[HSE06] orthorhombic ZnGeN2 in Pna21: calculated min. direct gap = 3.21 eV, calculated SOC-corrected band gap = 3.21 eV [experiment: band gap = 3.2 eV (powder, diffuse reflectance at room temperature), band gap = 3.4 eV (photoluminescence)]
[HSE06] SiTe2 in I-42d: calculated min. direct gap = 2.15 eV
[HSE06] monoclinic bismuth gold telluride (BiAuTe) in C2/c: calculated min. direct gap = 0.64 eV
[HSE06] tetragonal niobium cobalt indium antimonide (Nb₂Co₂InSb) in P4̄m2: calculated min. direct gap = 0.63 eV
[HSE06] tetragonal Au1 B1 S2 in I4̄2d: calculated min. direct gap = 2.71 eV
[HSE06] SrPbTiSnS6 in P21/m: calculated min. direct gap = 1.33 eV
[HSE06] rhombohedral Be1 Mg3 O8 Si2 in R3: calculated min. direct gap = 6.46 eV
[HSE06] orthorhombic praseodymium iron oxide (PrFeO₄) in Cmc2₁ (remark: 4f levels left out): calculated min. direct gap = 0.52 eV
[HSE06] tetragonal Al4 Cu1 Sb3 Te2 in I4̄m2: calculated min. direct gap = 1.57 eV, calculated SOC-corrected band gap = 1.37 eV
[HSE06] BaGaAlO4 in P21: calculated min. direct gap = 5.51 eV
[HSE06] monoclinic ordered Sn₃As₃.₅P₀.₅ in C2: calculated min. direct gap = 1.22 eV
[r2SCAN+U] tetragonal lead bismuth manganese oxide (PbBiMnO₄) in P4̄2₁c: calculated min. direct gap = 1.32 eV, calculated SOC-corrected band gap = 1.25 eV
[HSE06] ThTiO4 in I41/a: calculated min. direct gap = 5.57 eV, calculated SOC-corrected band gap = 5.42 eV
[HSE06] tetragonal Cs1 H1 Te1 in P4/nmm: calculated min. direct gap = 2.79 eV, calculated SOC-corrected band gap = 2.47 eV, density = 4.00 g cm⁻³, E_hull (compound itself excluded from the hull) = 61 meV/atom
[HSE06] monoclinic Br1 Cl1 Cs1 In1 O3 Te1 in P2₁/c: calculated min. direct gap = 4.39 eV, calculated SOC-corrected band gap = 4.28 eV, density = 4.18 g cm⁻³, E_hull (compound itself excluded from the hull) = 40 meV/atom
[HSE06] M′-type neodymium orthotantalate (remark: 4f levels left out): calculated min. direct gap = 5.97 eV, calculated SOC-corrected band gap = 5.54 eV
[HSE06] orthorhombic lead platinum sulfide (PbPtS₃) in Pnma: calculated min. direct gap = 1.23 eV
[HSE06] rhombohedral Co1 Ge1 O6 Tb2 in R3̄ (remark: 4f levels left out): calculated min. direct gap = 4.40 eV, calculated SOC-corrected band gap = 4.17 eV
[HSE06] hexagonal lithium barium antimonide (LiBaSb) in P6₃/mmc: calculated min. direct gap = 1.45 eV
[HSE06] cubic HfO2 in Fm-3m: calculated min. direct gap = 5.41 eV [experiment: HfO2 (phase not stated): smallest direct gap = 5.9 eV]
[HSE06] Ag3In2AlO6 in C2/m: calculated min. direct gap = 2.08 eV, calculated SOC-corrected band gap = 2.02 eV
[HSE06] monoclinic calcium aluminum niobium oxide (CaAlNbO₅) in Cc: calculated min. direct gap = 4.90 eV, calculated SOC-corrected band gap = 4.85 eV
[HSE06] tetragonal lithium copper telluride (LiCuTe) in I4̄c2: calculated min. direct gap = 2.02 eV
[HSE06] monoclinic yttrium tungstate (Y₂W₃O₁₂) in C2/c: calculated min. direct gap = 5.33 eV, calculated SOC-corrected band gap = 5.23 eV
[PBE0] LuCdF5 in P21/c: calculated min. direct gap = 7.43 eV, density = 7.20 g cm⁻³, E_hull (compound itself excluded from the hull) = 32 meV/atom
[HSE06] tetragonal beryllium silicon nitride (BeSiN₂) in P4₁2₁2: calculated min. direct gap = 6.63 eV, density = 3.14 g cm⁻³, E_hull (compound itself excluded from the hull) = 28 meV/atom [experiment: BeSiN2 (wurtzite, P63mc): density = 3.24 g/cm³ (X-ray density)]
[HSE06] rhombohedral potassium bismuth titanium oxide (KBiTi₂O₆) in R3: calculated min. direct gap = 4.14 eV [experiment: K0.5Bi0.5TiO3 (alloy, P4mm): optical gap = 3.01 eV (ceramic, direct, UV-visible)]
[HSE06] Sb3O3(BO3) in P63/m: calculated min. direct gap = 4.72 eV, calculated SOC-corrected band gap = 4.72 eV, density = 3.77 g cm⁻³, E_hull (compound itself excluded from the hull) = 16 meV/atom
[HSE06] orthorhombic ordered In₀.₅Al₀.₅N in Pna2₁: calculated min. direct gap = 2.78 eV, calculated SOC-corrected band gap = 2.77 eV [experiment: In0.5Al0.5N (alloy, wurtzite, P63mc): optical gap = 2.56 eV (film, sputtered on sapphire, degenerate n-type 10^20-10^21 cm-3, Burstein-Moss shifted)]
[HSE06+D3] ZnAlNOF6 in Pnma: calculated min. direct gap = 4.35 eV, density = 3.25 g cm⁻³, E_hull (compound itself excluded from the hull) = -2 meV/atom
[HSE06] rhombohedral Ge5 Mg1 Ni4 Ti4 Zn1 in R3m: calculated min. direct gap = 1.15 eV, density = 6.33 g cm⁻³, E_hull (compound itself excluded from the hull) = 53 meV/atom
[HSE06] monoclinic Ga4 Ge1 Nb4 O48 Sb4 Sc4 Ti7 in Cm: calculated min. direct gap = 3.99 eV